First-principles data

In the lab, unstrained AgGaS2 (I-42d) shows a band gap of 2.7 eV (77 K, photoluminescence excitation). At the GLLB-SC level, chalcopyrite AgGaS2 (space group No. 122) (ε_biax = +1.6% in the (110) plane, all other strains zero) shows a calculated smallest direct gap of 2.202 eV.